Calculated properties

formula	symmetry	case	theory	result	experiment
ZrHf3N4	Pm-3m	-	PET-OMAD-S (machine-learned potential)	E_form -1.95 eV per atom	-
hexagonal niobium diboride	-	[11-20] axis strained uniaxially by +2%	DFT (r2SCAN)	calculated VBM–CBM gap 0.00 eV	unstrained NbB2 (P6/mmm): band gap 0 eV (a metal, no gap)